{"formula": "RbIF", "sg": "I4/mmm, no. 139", "xc": "DSH", "calculated min. direct gap [eV]": 4.447}
{"formula": "Sc3InN4", "sg": "Pmmm", "case": "-2.4% biaxial strain in the (010) plane", "xc": "HSE12", "calculated min. direct gap [eV]": 2.207}
{"formula": "KTl2TaO4", "sg": "Cm", "case": "-1.5% biaxial strain in the (001) plane", "xc": "optB86b-vdW", "calculated min. direct gap [eV]": 3.179}
{"formula": "Rb2GaScO4", "sg": "P2/m", "xc": "HSE06", "calculated min. direct gap [eV]": 4.710, "Voigt–Reuss–Hill shear modulus [GPa]": 57.40, "Young's modulus (Voigt–Reuss–Hill average) [GPa]": 146.7, "Poisson's ratio (Hill)": 0.278, "longitudinal sound velocity v_l (polycrystalline) [km s⁻¹]": 5.974, "S-wave velocity of the polycrystalline material [km s⁻¹]": 3.313}
{"formula": "Ca2Cd3Se4Te", "sg": "Cm", "xc": "PBEsol", "calculated min. direct gap [eV]": 1.194}
{"formula": "Ba2CdTeO6", "sg": "R-3", "observed": "Ba2CdTeO6 (I4/m): band gap = 3.3 eV (powder, diffuse reflectance)", "xc": "HSE06", "calculated min. direct gap [eV]": 2.917}
{"formula": "Cs2SeI4", "sg": "I4/mmm, no. 139", "xc": "HSE06", "calculated min. direct gap [eV]": 2.401}
{"formula": "yttrium digermanate", "sg": "C2/m, no. 12", "case": "-1% biaxial strain in the (001) plane", "xc": "MVS", "calculated min. direct gap [eV]": 5.275}
{"formula": "FeAl3", "sg": "P42/mnm", "case": "on the lattice of FeIn3", "xc": "PBEsol", "calculated min. direct gap [eV]": 0.662}
{"formula": "Li3TaO4", "sg": "C2/m", "case": "+1% biaxial strain in the (001) plane", "observed": "unstrained Li3TaO4 (alloy, Fm-3m): smallest direct gap = 4.95 eV (diffuse reflectance)", "xc": "HSE06", "calculated min. direct gap [eV]": 3.981}
{"formula": "LiBeAs", "sg": "P6_3/mmc, no. 194", "xc": "LDA", "calculated min. direct gap [eV]": 2.243}
{"formula": "strontium selenate", "sg": "I4_1/a, no. 88", "case": "-2.25% biaxial strain in the (001) plane, other dimensions held", "xc": "B1WC", "calculated min. direct gap [eV]": 5.748}